First-principles data

In the lab, Fe (Im-3m) shows a C12 of 141 GPa (α, bcc, single crystal, 298 K), a C44 of 116 GPa (α (ferrite), single crystal), an ordered moment of 2.2 μB (for Fe, polarized neutron diffraction), a Poisson's ratio of 0.29 (polycrystal, 295 K), a longitudinal speed of sound of 5950 m/s (298 K, electrolytic iron) and a transverse speed of sound of 3.24 km/s (α, 298 K). When alpha-elemental iron is calculated with DFT (PBE), the C12 is 152.1 GPa, the C44 is 96.65 GPa, the largest local spin magnetic moment μ_spin is 2.187 μB, the Poisson's ratio from the Hill-averaged bulk and shear moduli is 0.315, the isotropic aggregate V_P is 6.117 km/s and the aggregate shear-wave velocity V_S is 3.181 km/s. We ran GFN1-xTB (tight binding) on tetragonal Al4P2AsSb (P-42m) and found that its C44 is 23.96 GPa, its Poisson's ratio from the Hill-averaged bulk and shear moduli is 0.327, its empirically predicted hardness H_V is 3.577 GPa, its isotropic aggregate V_P is 5.191 km/s, its aggregate shear-wave velocity V_S is 2.630 km/s and its Debye temperature Θ_D from the average sound velocity is 312.2 K. When orthorhombic LaAsTe (Pnma) (+3.6% biaxial strain in the (001) plane) is calculated with PET-OMat-S (machine-learned potential), the total energy per atom referenced to zero strain is 25.75 meV atom⁻¹ and the mean in-plane stress σ_∥ (positive = tensile) is 3.646 GPa. We ran WC on AlNbRu6 (P4/mmm) (+3.6% biaxial strain in the (001) plane) and found that its electronic density of states near the Fermi level (within about 0.2 eV) is 1.439 states/eV per atom. When Ge3Cl8 (P21/c) (-1.6% uniaxial strain along [010]) is calculated with rev-vdW-DF2, the maximum first-shell Ge–neighbour separation r_max is 2.479 Å and the ⟨ε_⊥⟩ is 0.365 %. When YNi3B4O12 (R32) is calculated with PBE+U, the formation energy per atom is -2.3 eV per atom. When tetragonal Ca2AlTaO6 (I4/m) is calculated with DFT-LDA, the unit-cell edge length a is 5.302 Å, the c-axis lattice parameter is 7.667 Å, the mass density is 5.918 g/cm^3, the nearest-neighbor distance averaged over all atoms is 1.991 Å, the minimum distance from Al to its nearest neighbors is 1.872 Å and the maximum first-shell Al–neighbour separation r_max is 1.883 Å. We ran DFT (PBEsol) on YInGa2Al2N6 (Cm) and found that its unit-cell edge length a is 12.24 Å, its lattice constant b is 3.305 Å, its c-axis lattice parameter is 7.832 Å, its mass density is 5.235 g/cm^3, its nearest-neighbor distance averaged over all atoms is 1.946 Å and its cell angle beta (conventional cell) is 105.6 deg. We ran DFT (PBEsol) on TiSn3S8 (R-3m) and found that its CBM effective mass is 0.64 m0. We ran DFT (PBEsol) on hexagonal BaReO3 (P63mc) (-1% biaxial strain in the (0001) plane) and found that its unit-cell edge length a is 5.684 Å, its c-axis lattice parameter is 5.362 Å, its mass density is 8.226 g/cm^3, its nearest-neighbor distance averaged over all atoms is 2.158 Å, its minimum distance from Re to its nearest neighbors is 2.008 Å and its maximum first-shell Re–neighbour separation r_max is 2.027 Å. We ran LAK on tetragonal Bi2ScAlO6 (P4/mmm) (remark: doubtful: it includes the strain energy of another functional's geometry) and found that its formation energy per atom is -2.2 eV per atom. When C15 TiCo2 (Fd-3m) is calculated with DFT (PBEsol), the calculated bandgap is 0.0 eV. When orthorhombic Tm3Mn4Cd4 (Immm) is calculated with DFT (PBE), the unit-cell edge length a is 4.729 Å, the lattice constant b is 6.718 Å and the c-axis lattice parameter is 14.81 Å. When a freestanding sheet of SnMoSe4 (+0.8% uniaxial strain in its plane, at right angles to a shortest lattice vector) is calculated with DFT-LDA, the electronic density of states near the Fermi level (within about 0.2 eV) is 0.321 states/eV per atom and the in-plane uniaxial stress (+ tensile, − compressive) is 0.470 N/m. We ran DFT (PBE) on orthorhombic Cd2Sn2S2TeSe (Pmm2) (on the lattice of Pb2Sn2S2TeSe) (remark: doubtful) and found that its electronic density of states near the Fermi level (within about 0.4 eV) is 0.237 states/eV per atom. When trigonal WSnC2 (P3m1) is calculated with DFT (PBEsol), the electronic density of states near the Fermi level (within about 0.4 eV) is 0.422 states/eV per atom.